| Compound | Symmetry | System | Method | Remark | Result | experiment |
|---|---|---|---|---|---|---|
| Ba₂SnTe₃ | C2/m, No. 12 | - | HISS | - | computed band gap 2.1 eV | - |
| Pt₂CuAl | P4/mmm, No. 123 | - | PBEsol | - | elastic constant C13 186.3 GPa; elastic constant C33 280.0 GPa; elastic constant C44 113.7 GPa; Poisson's ratio (Hill average) 0.315; longitudinal speed of sound in a polycrystal 4.869 km/s; transverse speed of sound in a polycrystal 2.529 km/s | - |
| Si7C | P-4m2 | - | optB88-vdW | - | density of states within about 0.2 eV of the Fermi level 0.027 states/eV per atom | - |
| RbK₃Na₂P₂ | P3m1, No. 156 | - | r2SCAN | - | mean electron effective mass 0.18 electron masses | - |
| La₄RuAu | Cmmm, No. 65 | - | HSEsol | - | density of states within about 0.2 eV of the Fermi level 0.979 states/eV per atom | - |
| TiAsH | F4̄3m, No. 216 | - | MACE-MPA-0 (machine-learned potential) | - | formation energy -0.1 eV per atom | - |
| Ba₂BiSbO₆ | C2/m, No. 12 | under uniaxial strain of +1% in the [100] direction | r2SCAN | - | computed smallest direct gap 3.279 eV | - |
| Hf₂Ti₂O | P4/mmm, No. 123 | under uniaxial strain of +1% in the [110] direction | HSE06 | without LO-TO splitting | highest zone-center phonon frequency 484 cm⁻¹ | - |
| Be₃Zn₅S₇Se | P3m1, No. 156 | - | HLE16 | - | hole mass (harmonic mean over directions) 0.593 m_e | - |
| YAuSSe | Cmm2, No. 35 | - | BEEF-vdW | - | formation energy -1.2 eV per atom | - |
| Pt2Ni2CuRu3 | Fmmm | -2% biaxial strain in the (001) plane | HSE06 | - | volume 13 Å³ per atom | - |
| YNiAl | P6̄2m, No. 189 | - | rev-vdW-DF2 | - | density of states within about 0.2 eV of the Fermi level 0.793 states/eV per atom | - |
| Ta₂Nb₇ | C2/m, No. 12 | - | vdW-DF3-opt2 | - | density of states within about 0.2 eV of the Fermi level 1.497 states/eV per atom | - |
| BaSrMgAs₂ | Cm, No. 8 | - | LDA | - | energy of mixing from Ba2MgAs2 and Sr2MgAs2 in the Cmc21 structure 8.034 meV/atom | - |
| Cs₂SrMnI₂Br₄ | I4/mmm, No. 139 | - | HSE06 | - | volume 40 Å³ per atom | - |
| InGa₂Al₃Sb₆ | P3m1, No. 156 | at 1 GPa | r2SCAN | - | lowest optical phonon at the zone centre (negative if imaginary) 29.07 cm⁻¹ | - |
| ZnCd₅S₂Te₄ | P3m1, No. 156 | - | r2SCAN | - | volume 31 Å³ per atom | - |
| MgSiO3 | R3c | - | N12 | - | mean electron effective mass 0.49 electron masses | - |
| GaAl₃N₄ | P4̄3m, No. 215 | - | DD-RSH-CAM | - | computed band gap 5.4 eV | Al0.75Ga0.25N (alloy, wurtzite, P63mc): band gap = 5.25 eV (film, 300 K, deep-UV photoluminescence) |
| BaB₂HfO₆ | R3̄, No. 148 | under uniaxial strain of +1% in the [112̄0] direction | HSE06 | - | volume 13 Å³ per atom | unstrained BaB2HfO6 (R3c): volume = 13.00 Å³/atom (295 K, diffraction) |
| tetragonal BaMoO₄ | - | - | r2SCAN | - | lattice constant a 5.619 Å; lattice constant c 12.73 Å; density 4.913 g/cm³; mean distance to the nearest neighbour 1.937 Å | a = 5.62, c = 12.82 Å (scheelite, X-ray diffraction), density = 4.975 g/cm³ (298 K) |
| Co₂AgGa₂ | P3̄m1, No. 164 | - | LDA (VWN) | - | net magnetic moment 0.0 μB per atom | - |
| Ag₂ZnSiSe₃S | P1, No. 1 | - | LDA | - | formation energy -0.4 eV per atom | - |
| SrLaNO | R3m, No. 160 | - | r2SCAN | - | lattice constant a 3.722 Å; lattice constant c 18.14 Å; density 5.870 g/cm³; mean distance to the nearest neighbour 2.543 Å | - |